formula, symmetry, system, lab value, theory, remark, result
TaRuCo2, P4/mmm, -, -, GGA-PBE, -, V/N 13.0 Å^3/atom
AuCu3-type YIn3, -, under 2 GPa, -, GGA-PBE, doubtful, mean Fermi velocity ⟨vF⟩ 7.307 10⁵ m/s
GaBP2, R3m, "(0001) biaxial strain, ε∥ = +3%, ε⊥ = 0", -, PBE+D3(BJ), -, total energy per atom referenced to zero strain 20.69 meV atom⁻¹; average in-plane stress (tensile positive) 6.629 GPa
KLaTe2, R-3m, -, volume 38.36 Å³/atom (diffraction), LAK, -, V/N 40.5 Å^3/atom
ZnO, F-43m, -, band gap 3.27 eV (zinc blende), rSCAN, -, theoretical minimum direct band gap 1.136 eV
ZnSe, P63/mmc, -, ZnSe (F-43m): volume 22.76 Å³/atom (diffraction), PET-OMAD-S (machine-learned potential), -, V/N 18.5 Å^3/atom
K2PdBr4, P4/mmm, -, volume 33.79 Å³/atom (diffraction), GGA-PBEsol, -, V/N 33.1 Å^3/atom
AlB2-type YB2, P6/mmm, at 4 GPa, -, GGA-PBEsol, -, bulk modulus B 188 GPa
B3N2P, I-4m2, -, -, PET-OMAD-S (machine-learned potential), without LO-TO splitting, top zone-centre optical mode 1013 cm⁻¹
LiNbO2, P63/mmc, -, -, vdW-DF-cx, -, directionally averaged hole effective mass (harmonic mean) 0.673 m_e
GaB2N2P, I-4m2, -, -, MACE-MPA-0 (machine-learned potential), -, V/N 9.6 Å^3/atom
delafossite CuAlO2, R-3m, at 12 GPa, "CuAlO2 (delafossite 3R, R-3m) at ambient pressure: highest zone-centre phonon 773 cm⁻¹ (powder, 300 K, Raman spectroscopy)", GGA-PBEsol, without LO-TO splitting, top zone-centre optical mode 807 cm⁻¹